Computed values

Task: estimate the GW (G0W0@HSE06) result for vacancy-ordered double perovskite rubidium hexachlorostannate (uniaxial strain ∥ [001]: -1%).
Answer: calculated band gap 5.6 eV
When unstrained Rb2SnCl6 (Fm-3m) is measured, the optical gap is 4.42 eV (powder, diffuse reflectance).

Q: What does EAM (force field) give for orthorhombic Co<sub>2</sub>WTa<sub>3</sub> (space group Fmm2) (+1.5% biaxial (001) strain at constant perpendicular cell length)?
A: The energy relative to the unstrained cell is 9.029 meV/atom and the mean in-plane stress, positive in tension is 6.169 GPa.

Task: estimate the PET-OMAD-S (machine-learned potential) result for monoclinic Y<sub>3</sub>SrSi<sub>4</sub> (space group Cm).
Answer: transverse speed of sound in a polycrystal 3.453 km/s and elastic Debye temperature 405.2 K

Task: estimate the PET-MAD-S 1.6 (machine-learned potential) result for orthorhombic Nb<sub>2</sub>CSi (space group Pmm2).
Answer: bulk modulus 182 GPa